Calculated properties

DFT (r2SCAN) predicts that the neutral O vacancy (V_O) in Ga2Al4O9 (C2/m) (O-rich) has a formation energy E_f of 4.34 eV.
DFT (r2SCAN) gives GdAg18Rh5F36 (C2/m) a computed energy band gap of 1.21 eV.
DFT (r2SCAN) predicts that Ta2MnAl3 (P63/mmc) has a Fermi velocity (RMS average) of 2.52 10⁵ m/s, a ħω_p,a of 2.04 eV, an ωp (E ∥ b) of 2.04 eV and a plasma energy along the c direction of 2.57 eV.
DFT-LDA predicts that Ca7Pt3 (P6_3mc) has a modulus of rigidity of 12 GPa and an elastic modulus of 33 GPa.
r2SCAN+rVV10 gives Mg2Ga4O2S5Cl2 (P-3m1) a ΔHf of -1.47 eV atom⁻¹.
DFT (r2SCAN) gives Al2SF4 (P4_2/n) a mass density of 3.10 g/cm3, an energy relative to competing phases of 93 meV atom⁻¹ and a cohesive energy of the solid of 5.10 eV atom⁻¹.
hybrid DFT (HSE06) gives TlScS2 (R-3m) a computed energy band gap of 1.28 eV. Experiment gives TlScS2 (P63/mmc) a band gap of 1.51 eV (optical).
DFT (r2SCAN) predicts that FeAlSi (Fdd2) has a largest atom-resolved magnetic moment of 1.23 μ_B, a Js of 0.32 T, an abs((N_↑ − N_↓)/(N_↑ + N_↓)) at EF of 100 % and a FM stabilisation energy against the most favourable competing order of 44.9 meV per magnetic atom.
DFT (PBEsol) predicts that ScGe2Te2 (R-3m) has a cell volume per atom of 27.5 Å³/atom.
DFT (r2SCAN) predicts that the neutral O vacancy (V_O) in InAl(BO3)2 (R-3) has a change in total cell magnetization due to one vacancy of 0.00 μ_B.
DFT (r2SCAN) predicts that the (0001) surface of Li3Ge (R-3m) (slab: large) has an energy of hydrogen adsorption with the regularized-restored SCAN (r²SCAN) functional of -0.10 eV, a CH3 adsorption energy using the regularized-restored SCAN (r²SCAN) functional of 0.60 eV and a r2SCAN adsorption energy of H relative to that of CH3 of -0.70 eV.
DFT (r2SCAN) gives H in an interstitial position (H_i) in Ca3Cu2Ga9 (Immm) an E_bind (single H interstitial) of -0.32 eV, a relaxation volume of one H interstitial of 4.3 Å^3 and a ΔM_tot of the cell on adding one H atom of 0.00 μ_B.
DFT (r2SCAN) predicts that Cd2GeSiP4 (I-4) has a ΔHf of -0.23 eV atom⁻¹.
DFT (r2SCAN) predicts that eta-carbide W6Fe6C has a largest atom-resolved magnetic moment of 2.59 μ_B, a Js of 0.98 T, an abs((N_↑ − N_↓)/(N_↑ + N_↓)) at EF of 17 % and a FM stabilisation energy against the most favourable competing order of 104 meV per magnetic atom.
DFT (r2SCAN) gives CaY2O4 (Fd-3m) a shallow-donor binding energy in the hydrogenic effective-mass approximation of 100.2 meV, an effective donor Bohr radius aD of 5.8 Å and a static dielectric constant for point-charge screening of 12.6.
r2SCAN+rVV10 predicts that CsK2In2AlSe6 (C2) has a Wulff-shape surface energy Σγ_hkl A_hkl/ΣA_hkl of 0.27 J/m2, a fraction of the Wulff shape covered by the predominant {hkl} family of 60 % and a particle flatness (Wulff model) of 3.14.